When KBr (Fm-3m) is measured, the electronic permittivity is 2.33 (rock-salt, square of optical refractive index) and the refractive index is 1.56 (at 587.6 nm, 295 K). r2SCAN gives B1 KBr a mean high-frequency relative permittivity of 2.446, a polarization-averaged long-wavelength refractive index of 1.564 and a Δn (n$_{e}$ − n$_{o}$) of 0.000.

TPSS gives a neutral vacancy on the Sr sublattice (V$_{\mathrm{Sr}}$) in tausonite (SrTiO$_{3}$) (40-atom cell, μ$_{i}$ = μ$_{i}$(pure element)) (remark: doubtful: it includes the strain energy of another functional's geometry) a formation enthalpy of 8.77 eV.

RPBE predicts that ScVTa$_{2}$O$_{8}$ in Imm2 has a largest local magnetic moment (spin contribution) of 1.756 μB.

PBE predicts that the HfZrCu (100) surface in I4mm (6.3 Å slab) has an E$_{vac}$ − E$_{F}$ of 3.23 eV.

r2SCAN gives a (001)-oriented surface of karrooite (MgTi$_{2}$O$_{5}$) in Cmcm (5.0 Å slab) an electron affinity of 3.04 eV.

PBE+D3(BJ) gives a sheet of Sn3SeS5 in R3 (2 layers) a mean distance to the closest neighbouring atom of 2.593 angstrom, a geometric thickness (center to center of the outermost atoms) of 8.985 angstrom and a mean interlayer spacing ⟨d⟩ of 5.872 angstrom.

MACE-MPA-0 (machine-learned potential) predicts that ReWMoO9 in P2/m has a G$_{VRH}$ of 92.78 GPa, a VRH Young's modulus of 232.6 GPa and a maximum zone-centre vibrational frequency of the computational cell of 865.2 1/cm.

LDA predicts that 1T-TiSe$_{2}$ in P$\bar{3}$m1 has a DOS within ~0.2 eV of E$_{F}$ of 0.320 states/eV per atom and an average electron speed at the Fermi level of 4.277 10⁵ m/s.

TPSS predicts that Pb$_{2}$ZrSnO$_{6}$ in Pmm2 has a calculated bandgap of 2.37 eV.

PBEsol gives the ordered Sc$_{0.5}$In$_{0.5}$N (110) surface in P4/mmm (4.6 Å slab) an electron affinity of 3.83 eV.

When BaTiO3 (tetragonal, P4mm) is measured, the band gap is 3.3 eV. GLLB-SC predicts that rhombohedral BaTiO$_{3}$ has a calculated bandgap of 4.65 eV.

PBE gives nitratine (NaNO$_{3}$) a calculated bandgap of 2.98 eV.